DFT results

With PBEsol, we obtain for ordered SrTi0.5Zr0.5O3 (P4/mmm) a calculated energy gap of 1.8 eV.
Calculations on 2H-AuAlO2 (P63/mmc) (-1% biaxial strain in the (0001) plane) with PBEsol (remark: doubtful) yield a calculated energy gap of 0.6 eV.
With HSE06@PBE, we obtain for monoclinic HfO2 (P21/c) (at 6 GPa) a calculated energy gap of 6.1 eV. When HfO2 (monoclinic, P21/c) at ambient pressure is measured, the band gap is 6.0 eV (approximate).
Calculations on ordered Mg0.25Cd0.5Zn0.25Te (Cm) (+1% uniaxial strain along [001], other dimensions held) with LDA yield a calculated energy gap of 0.8 eV.
Calculations on anatase-type stannic oxide (+2.4% biaxial strain in the (001) plane, other dimensions held) with PBE+D3 yield a calculated energy gap of 1.1 eV. Experimentally, unstrained SnO2 (P42/mnm) has a band gap of 3.59 eV.
With r2SCAN, we obtain for ZrSn3Se5Te3 (P3m1) a calculated energy gap of 0.0 eV.
With HSE06@PBE, we obtain for AlB2N3 (C2/m) (at 0.5 GPa) a calculated energy gap of 4.4 eV.
Calculations on Zr2As3PS12 (Pm) with HSE06@PBE yield a calculated energy gap of 2.2 eV.
Calculations on an isolated sheet of ordered MoS0.5Se1.5 (-0.8% biaxial strain in its plane) with optB86b-vdW yield a calculated energy gap of 1.5 eV.
Calculations on ordered Rb0.5K0.5Cl (P4/mmm) (+1% uniaxial strain along [100]) with GW (G0W0 from PBE) yield a calculated energy gap of 7.7 eV.
With LDA, we obtain for PbCd5S2Se4 (Cm) (-0.75% uniaxial strain along [010]) a calculated energy gap of 0.6 eV.
With LDA, we obtain for ScN (P63mc) (on the lattice of InN) a calculated energy gap of 2.7 eV. Experimentally, unstrained ScN (rock salt, Fm-3m) has a band gap of 1.2 eV (ARPES).
Calculations on InB7N8 (P-6m2) with HSE06+D3(BJ) yield a calculated energy gap of 0.0 eV.
Calculations on t-zirconium dioxide with GW (G0W0 from LDA) yield a calculated energy gap of 5.8 eV. Experimentally, it has a band gap of 5.8 eV (tetragonal).
Calculations on Janus SnSSe with HSE06@PBE yield a calculated energy gap of 1.4 eV. In experiments on SnSSe (alloy, P-3m1), the band gap is 1.59 eV (nanostructure, diffuse reflectance).
Calculations on Ba2SnTiO6 (Fm-3m) (at 5 GPa) with PBE yield a calculated energy gap of 3.0 eV.
With HSE06, we obtain for ordered PbZr0.5Ti0.5O3 (P4mm) (+1.2% biaxial strain in the (001) plane) a calculated energy gap of 3.0 eV.
Calculations on Cu3AgBr4 (P-43m) (+1% biaxial strain in the (001) plane) with GFN1-xTB (tight binding) yield a calculated energy gap of 2.1 eV.
With PBEsol, we obtain for MgInCH (P4/mmm) a calculated energy gap of 0.0 eV.
Calculations on SiZrO4 (Cmmm) with GW (G0W0 from PBE) yield a calculated energy gap of 3.2 eV. Experiment gives SiZrO4 (body-centred tetragonal, I41/amd) a band gap of 6.5 eV (approximate experimental value).
Calculations on lithium scandate (LiScO2) (P41212) with HSE06 yield a calculated energy gap of 5.9 eV.
Calculations on LaYTa2O8 (C2) with LAK yield a calculated energy gap of 4.8 eV.
Calculations on GaAl5As6 (P3m1) (on the lattice of GaAl5P6) with HSE06@PBE yield a calculated energy gap of 1.8 eV.
With GW (G0W0 from PBE), we obtain for beta-GaS (P63/mmc) (+1.5% uniaxial strain along [1-100]) a calculated energy gap of 2.2 eV. In experiments on unstrained GaS (P63/mmc), the band gap is 2.5 eV.
With GFN1-xTB (tight binding), we obtain for ReMo3S8 (P-6m2) (remark: doubtful: it relaxed to a cell whose proportions differ from the given one's by over 8%) a calculated energy gap of 0.0 eV.
Calculations on SiAs2O7 (P63/m) with HSE06@PBE yield a calculated energy gap of 5.1 eV.
Calculations on ordered MoS0.75SeTe0.25 (Pm) (+1% uniaxial strain along [010], other dimensions held) with GFN1-xTB (tight binding) (remark: doubtful: it relaxed to a cell whose proportions differ from the given one's by over 8%) yield a calculated energy gap of 0.9 eV.
Calculations on In2GaAlP4 (P-4m2) (-1% biaxial strain in the (001) plane) with PBEsol yield a calculated energy gap of 1.3 eV. As measured, unstrained Al0.25Ga0.25In0.5P (alloy, F-43m) has a band gap of 2.25 eV (disordered alloy, at direct-indirect crossover composition).
With PBEsol, we obtain for rhombohedral iron trifluoride (+2.25% shear strain between [11-20] and [1-100]) a calculated energy gap of 1.6 eV.
With LDA, we obtain for GeHfO3 (Amm2) a calculated energy gap of 2.5 eV.
Calculations on CaHfO2S (P4/mmm) (at 6 GPa) with PBE yield a calculated energy gap of 2.2 eV.
Calculations on Au3PdCu4Sn4 (Amm2) (-2.25% uniaxial strain along [100], other dimensions held) with PBE yield a calculated energy gap of 0.0 eV.